Computed values

Task: estimate the r²SCAN result for Zr3Al2Si in C2/c.
Answer: ΔHf -0.7 eV atom⁻¹

Task: estimate the r²SCAN result for SrIrAs in P213.
Answer: ΔHf -0.9 eV atom⁻¹

Task: estimate the r²SCAN result for the (0001) surface of Li8ThO6 in R-3.
Answer: E_vac − E_VBM 4.1 eV

Q: What does r²SCANh give for In6Ga7SbP14 in R3?
A: The ΔHf is -0.3 eV atom⁻¹.

Q: What does r²SCAN give for Hf3Mo9N16 in P2/m (remark: the magnetic order is undecided)?
A: The net spin moment is 0.0 μB per atom.

Q: What does r²SCAN give for a (001) slab of CuPd2Te2 in C2?
A: The surface energy per unit area is 0.5 J m-2.

Q: What does r²SCAN give for Y3NbO7 in P1?
A: The net spin moment is 0.0 μB per atom.

Q: What does r²SCAN give for Ca7Al4Ge6 in Amm2?
A: The net spin moment is 0.0 μB per atom.

Q: What does r²SCAN give for CuMgHfNb7O21 in P1?
A: The ΔHf is -2.8 eV atom⁻¹.

Q: What does r²SCAN give for Ta5B6 in Cmmm?
A: The volume is 11 Å³ per atom.
In the lab, it shows a volume of 10.61 Å³/atom (diffraction).

Task: estimate the r²SCAN+D4 result for a (10-3) slab of NdTe3 in P21/m.
Answer: work function φ 5.5 eV

Q: What does r²SCAN+U give for alpha-HgCrO4?
A: The volumetric mass density is 6.06 g/cm³ and the E_hull (compound itself excluded from the hull) is -14 meV atom⁻¹.
Measurements on it find a density of 6.14 g/cm³.

Task: estimate the HSE result for KSr3N6 in P4/nmm.
Answer: calculated VBM–CBM gap 0.0 eV

Q: What does r²SCAN give for Mn2NiPd5 in Cmmm?
A: The ΔHf is -0.3 eV atom⁻¹.

Task: estimate the r²SCAN+rVV10 result for In2SnS4 in Pnma.
Answer: net spin moment 0.0 μB per atom

Task: estimate the r²SCAN result for NiAg4O in R3m (elements: metals).
Answer: lowest formation energy of an AB + BA antisite defect pair 2.25 eV

Task: estimate the r²SCAN+rVV10 result for a (101) slab of KV2Mo2O8(AsO4) in P212121 (remark: may be polar).
Answer: surface energy per unit area 0.5 J m-2

Task: estimate the r²SCAN result for Ni3Sn2Sb in Immm.
Answer: modulus of rigidity (G) 59 GPa and Young modulus 154 GPa

Task: estimate the HSE result for CaPb2MgO6 in R-3.
Answer: calculated minimum direct energy gap 2.66 eV

Task: estimate the r²SCAN+rVV10 result for Cd2TeS in R3m.
Answer: ΔHf -0.6 eV atom⁻¹

Q: What does r²SCAN give for YZrBe2Si2 in P-3m1?
A: The net spin moment is 0.0 μB per atom.

Q: What does r²SCAN give for a (130) slab of Mg2ZnO3 in Immm?
A: The E_vac − E_VBM is 5.0 eV.

Q: What does B3LYP give for In2VO4(AsO4) in Amm2?
A: The calculated VBM–CBM gap is 4.3 eV.

Q: What does PBE0 give for Y5AlSi6O21 in P1?
A: The calculated minimum direct energy gap is 7.26 eV, the volumetric mass density is 4.04 g/cm³ and the E_hull (compound itself excluded from the hull) is 77 meV atom⁻¹.